First-principles data

MACE-MPA-0 (machine-learned potential) gives Mg10AlAs [#38] a minimum optical phonon frequency ω_min at the Γ point (imaginary modes negative) of 35.35 1/cm.
PBE0 predicts that RbGeBrI2 [#8] ([001] axis strained by +3.6%, remaining dimensions unchanged) has a calculated electronic band gap of 2.19 eV.
PBE predicts that TiZr2N3 [#164] (lattice parameters set to HfZr2N3 values) has an average DOS within approximately ±0.2 eV of the Fermi level of 0.393 states/eV per atom.
PBE gives Ca3PbF8 [#65] ((001) biaxial strain, ε = +3%) a calculated electronic band gap of 4.88 eV.
HSE03 predicts that a 2D form of CaH4ZnO4 has a calculated Eg (direct) of 4.177 eV.
PBE predicts that a 2D form of ordered SnS1.5Se0.5 (+3% equibiaxial in-plane strain) (remark: doubtful) has an E_vac − E_CBM of 5.06 eV.
PBEsol predicts that RuNiGe4 [#166] has a V/N of 15.9 Å3/atom.
PBE gives Pd3Ru2PtSi3 [#38] (remark: doubtful: it includes the strain energy of another functional's geometry) an enthalpy of formation of -0.47 eV atom⁻¹.
vdW-DF-C09 predicts that GaAl2NP2 [P3m1] has an enthalpy of formation of -0.56 eV atom⁻¹.
PBE0@PBE predicts that a 2D form of AgBP2S6 (-1.5% equibiaxial in-plane strain) has a calculated Eg (direct) of 3.071 eV.
PBEsol gives Al5InN6 [#123] a calculated Eg (direct) of 3.427 eV.
PET-OMat-S (machine-learned potential) predicts that TiTaRu2 [#123] (+2% [001] uniaxial strain) (remark: without LO-TO splitting) has a maximum zone-center phonon frequency (no LO-TO splitting) of 268 1/cm.
RPBE gives beta-quartz GeO2 an effective mass of electrons of 0.39 m_0.
revTPSS gives In2CS [P3m1] a V/N of 21.1 Å3/atom.
PBEsol gives In3AlO6 [Cm] a mass density of 6.393 g/cc, a mean nearest-neighbour distance of 1.992 Å, a unit cell dimension a of 11.77 Å, a b-axis length of 3.196 Å, a lattice parameter c of 6.663 Å and a β (conventional cell) of 104.4 °.
PBEsol gives Al2Ga4P3As3 [P1] a V/N of 21.4 Å3/atom.
LDA gives a 2D form of GeIn2STe3 an electron work function of 5.21 eV.
MACE-MPA-0 (machine-learned potential) predicts that ErAuAl [F-43m] has an enthalpy of formation of -0.61 eV atom⁻¹.
r2SCAN gives ordered CdSe0.25S0.25Te0.5 [#10] an electronic DOS g(EF) of 0.223 states/eV per atom.
r2SCAN gives ScAlN2 [C2/m] (-0.8% biaxial strain in the (010) plane) a calculated Eg (direct) of 2.176 eV.
PET-OMat-S (machine-learned potential) predicts that Mg5Co9P7 [#174] (+2% [0001] uniaxial strain) has a V/N of 12.7 Å3/atom.
HSE06@PBE gives alpha-GeS (+2% [001] uniaxial strain) a calculated Eg (direct) of 1.822 eV. Measurements on unstrained GeS (Pnma) find a smallest direct gap of 1.59 eV (single crystal, 295 K, photoreflectance).
r2SCAN gives AgMnMo2O8 [#13] a magnetization M of 0.33 μ_B/atom.
r2SCAN predicts that ordered Zr0.5Ti0.5CoBi [#115] (remark: doubtful) has a hole eff. mass (directional harmonic avg.) of 1.106 m_0.
PBE gives anatase TiO2 a V/N of 11.7 Å3/atom. As measured, it has a volume of 11.37 Å³/atom (298 K, diffraction).
PBEsol predicts that Fe5Co4Pt [#123] has a mass density of 10.28 g/cc, a mean nearest-neighbour distance of 2.440 Å, a unit cell dimension a of 2.754 Å, a lattice parameter c of 15.12 Å and a ⟨d⟩ from the Pt site to its 8 NNs of 2.655 Å.
GLLB-SC predicts that YGa2Al3N6 [#156] has an effective mass of electrons of 0.27 m_0.
PBE gives ordered InAs0.5Sb0.5 [#115] a minimum optical phonon frequency ω_min at the Γ point (imaginary modes negative) of 45.06 1/cm.
PBEsol predicts that ordered Al0.5Ga1.5O3 [#146] ((0001) biaxial strain, ε = +1.5%) has a hole eff. mass (directional harmonic avg.) of 1.579 m_0.
PBEsol gives Ga3Al3N3As2P [#157] ((0001) biaxial strain, ε = -3.6%) a V/N of 15.3 Å3/atom.
MACE-MPA-0 (machine-learned potential) predicts that ordered Ta0.5Nb0.5VO5 [#6] (-2% [010] uniaxial strain) has a strain-induced change in total energy of 3.049 meV atom⁻¹ and a uniaxial stress σ (positive in tension) of -3.562 GPa.
HSE06@PBE gives ordered In0.75Ga0.25Se0.625S0.375 [#156] (+1.5% [1-100] uniaxial strain) a calculated electronic band gap of 0.98 eV.